DFT results

Calculations on the (100) NiAgZn4 surface [C2/m, #12] (12.9 Å film) with HSE06 yield a calculated band gap of 0.00 eV.
Calculations on a (100)-oriented film of Ca2AlF8 (about 13 Å thick (on the ordered crystal's own axes)) with HISS yield a calculated band gap of 0.00 eV.
With HSE12, we obtain for Hg2Zn4SSe5 [Cm, #8] a calculated band gap of 1.67 eV.
With r2SCAN, we obtain for the (001) alpha-TeVO4 surface [P21/c, #14] (18.1 Å film) a calculated band gap of 0.77 eV.
Calculations on a 2D sheet of Sb2SeTe2 [P-1, #2] (2 layers) with MS1 yield a calculated band gap of 0.46 eV. As measured, bulk Sb2SeTe2 (alloy, R-3m) has a band gap of 0.42 eV (98 K, FTIR).
With rev-vdW-DF2, we obtain for LaPtSi2 [Cmcm, #63] a calculated band gap of 0.00 eV.
Calculations on the (110) surface of Co4Pt4Ni [I4/mmm] (11.2 Å film) with r2SCAN yield a calculated band gap of 0.00 eV.
With HSE06, we obtain for Ra2PdO3 [Immm, #71] a calculated band gap of 1.46 eV.
Calculations on CdZn2STeSe [Cm] with GLLB-SC yield a calculated band gap of 1.61 eV.
Calculations on a sheet of CaSn2Br6 [C2/m] (2 layers) with rVV10 yield a calculated band gap of 2.40 eV.
With r2SCAN, we obtain for a 2D sheet of Sn2O3 [R-3, #148] (1 layer) a calculated band gap of 3.44 eV.
With PBEsol, we obtain for the (101) AgCu4 surface [P4/mmm, #123] (10.6 Å film) a calculated band gap of 0.00 eV.
Calculations on a (010)-oriented film of Ti3V2C5 (about 8 Å thick) with HSE06 yield a calculated band gap of 0.00 eV.
Calculations on the (100) surface of YGeS [I4/mmm] (7.5 Å film) with HSE06 yield a calculated band gap of 0.00 eV.
With HSE06@PBE, we obtain for the (100) Ga5NP4 surface [Imm2, #44] (7.4 Å film) a calculated band gap of 2.35 eV.
With HSE06, we obtain for ordered In0.6Ga0.4Te [C2/m, #12] a calculated band gap of 0.00 eV.
Calculations on ZnIn2SeS3 [Cm, #8] with HSE06 yield a calculated band gap of 2.26 eV.
Calculations on Pd7InSb2As2 [C2/m, #12] with HSE06 yield a calculated band gap of 0.00 eV.
With HISS, we obtain for the (010) BaN3Cl surface [P21/m, #11] (4.4 Å film) a calculated band gap of 6.18 eV.
Calculations on SrRuFeO6 [P312, #149] with PBEsol+SOC yield a calculated band gap of 0.00 eV.
With HSE06, we obtain for the (10-10) Sr2LaAg6 surface [P6/mmm, #191] (14.2 Å film) a calculated band gap of 0.00 eV.
Calculations on the (110) Ba2ZnIn surface [Fm-3m, #225] (8.7 Å film) with AM05 yield a calculated band gap of 0.00 eV.
With r2SCAN, we obtain for a 2D sheet of Mo3Re2S7Te3 [Cm, #8] (2 layers) a calculated band gap of 0.00 eV.
With HSE12s+SOC, we obtain for the (100) CoNiInSb surface [P21, #4] (14.6 Å film) a calculated band gap of 0.00 eV.
Calculations on ordered PbSnMg0.5Cd0.5Se3 [C2, #5] with PBEsol (remark: doubtful: the gap is so narrow that the bands may be crossed or inverted) yield a calculated band gap of 0.07 eV.
With HSE06, we obtain for EuIrSn2 [Cmcm] a calculated band gap of 0.00 eV.
Calculations on the (010) Ag3GaAl2 surface [Pmmn, #59] (8.7 Å film) with HSE06 yield a calculated band gap of 0.00 eV.
Calculations on the (100) CaPdAuGa2 surface [P4/nmm, #129] (8.4 Å film) with HISS yield a calculated band gap of 0.00 eV.
Calculations on the (110) NaPbIrH6 surface [F-43m, #216] (10.4 Å film) with r2SCAN yield a calculated band gap of 2.43 eV.
With PBEsol, we obtain for the (11-20) BaPdCuGa surface [R3m, #160] (6.6 Å film) a calculated band gap of 0.00 eV.
Calculations on Ca4IrCu [C2/c, #15] with HSE06 yield a calculated band gap of 0.00 eV.
Calculations on ZnSbI [P21/m, #11] with HSE06+D3(BJ) yield a calculated band gap of 1.13 eV.